First-principles data

Formula; Space group; System; Theory; Average volume per atom [Å3/atom]; experiment
Pb2Sn2SeSTe2; P4/mmm; 2 + 2 superlattice; PBE; 31.6; -
BaAs2; P6/mmm; -; PBE; 28.8; BaAs2 (Pc): volume = 28.99 Å³/atom (diffraction)